[r2SCAN] Rb2Li2PbO4 (C2/m): softest optical mode frequency at q = 0 (negative if unstable) = 58.79 cm-1, average ε∞ = 3.727, mean long-wavelength refractive index = 1.931
[TPSS] AlB2-type hafnium diboride (P6/mmm): mean atomic volume = 9.8 Å³/atom; vs lab value: volume = 9.90 Å³/atom (diffraction)
[r2SCAN] NbMo5W2 (P-4m2): D(E) averaged from about 0.4 eV below to about 0.4 eV above EF = 0.601 states/eV per atom, frequency of the highest optical mode at Γ in the computed cell = 302.8 cm-1
[HSE06+D3(BJ)] titanium nitride bromide (R-3m): softest optical mode frequency at q = 0 (negative if unstable) = 89.42 cm-1
[HSE06] Hg₇S₂Se₃Te₂ (R3m): mean atomic volume = 30.1 Å³/atom
[EAM (force field)] L21 TaNi₂Al, +0.5% biaxial strain parallel to (001): mean atomic volume = 13.7 Å³/atom
[LDA] omega-niobium: softest optical mode frequency at q = 0 (negative if unstable) = -176.7 cm-1
[HSE06] TiPtAuLi (I-4m2), constrained to the TiPtAuCu lattice: average electron speed at the Fermi level = 3.799 10⁵ m/s